Simulation summary

PBEsol run on FeNiPdPt [P2/m], +1.5% strain applied along the [100] axis finished: density of states within about 0.2 eV of the Fermi level = 1.071 states/eV per atom, mean Fermi velocity = 2.998 10⁵ m/s, spin polarisation near the Fermi level = -62.03 %, largest spin moment on one atom = 2.945 μB, energy relative to the unstrained cell = 2.269 meV/atom, uniaxial stress, positive in tension = 3.811 GPa
SCAN run on Pd3Si3TaTi2 [Amm2], sheared by +4.5% between the [010] and [100] axes finished: density of states within about 0.2 eV of the Fermi level = 0.454 states/eV per atom
PBE run on Au2O3 [Fdd2], under an applied pressure of 4 GPa finished: volume = 13.4 Å³/atom; vs lab value: Au2O3 (Fdd2) at ambient pressure: volume 12.95 Å³/atom (diffraction)
GW (G0W0@PBE) run on SnSiO4 [I41/a] finished: calculated smallest direct gap = 3.770 eV
PBE0 run on beta-CrO4P [Cmcm] (remark: not the ground state) finished: net moment = 0.50 μB/atom
PBEsol run on Ge2HfNi2Pd [P4mm], sheared by +2.4% between the [100] and [001] axes finished: mean distance to the nearest neighbour = 2.447 Å, shortest distance from Pd to its first shell of neighbours = 2.541 Å, longest distance from Pd to its first shell of neighbours = 2.892 Å
WC run on GaIn3P3Sb [Pmm2], sheared by +1.12% between the [001] and [100] axes finished: calculated band gap = 0.00 eV
r2SCAN+D3(BJ) run on Ga6P3As2Sb [P1] (remark: doubtful: it includes the strain energy of another functional's geometry) finished: energy of formation = -0.40 eV/atom
PBEsol run on F5IPb3 [Cmc21], under an applied pressure of 1.5 GPa finished: volume = 18.9 Å³/atom
HSE06@PBE run on KO3Ta [Pnma] finished: calculated band gap = 3.52 eV; vs lab value: KO3Ta (perovskite, cubic, Pm-3m): band gap 3.62 eV (286 K, second of two analyses, Faraday effect)
PBE run on Al5N6Y [R32] finished: energy of formation = -1.24 eV/atom
LDA run on β-Cu2HgI4 [I-42m], -1.2% biaxial strain in the (100) plane finished: mean electron mass = 0.16 m_e